| Compound | Symmetry | System | Method | Result | experimental value |
|---|---|---|---|---|---|
| Ge₂N₂O | Cmc2₁ | under biaxial strain of +1% in the (100) plane | DFT (PBE) | cell length a 9.391 Å; lattice constant b 5.897 Å; unit-cell parameter c 5.230 Å; volumetric mass density 4.340 g/cc; average nearest-neighbor distance 1.807 Å; shortest center-to-vertex distance in the Ge coordination polyhedron 1.781 Å | Ge2N2O (Cmc21): a = 9.312, b = 5.755, c = 5.105 Å (diffraction, on the paper's own axes) |
| Fe₃ZnMn₄O₁₂ | R3̄ | - | PBE+U | cell length a 10.65 Å; unit-cell parameter c 6.405 Å | - |
| InGa₂AlSb₄ | Pmm2 | -0.5% [100] uniaxial strain | DFT (r2SCAN) | cell length a 4.394 Å; lattice constant b 4.420 Å; unit-cell parameter c 12.53 Å; volumetric mass density 5.242 g/cc; average nearest-neighbor distance 2.686 Å; shortest center-to-vertex distance in the In coordination polyhedron 2.800 Å | - |
| CrAl5 | P6322 | - | DFT (PBE) | cell length a 4.829 Å; unit-cell parameter c 8.758 Å; volumetric mass density 3.509 g/cc; average nearest-neighbor distance 2.712 Å; shortest center-to-vertex distance in the Cr coordination polyhedron 2.706 Å; longest center-to-vertex distance in the Cr coordination polyhedron 2.788 Å | - |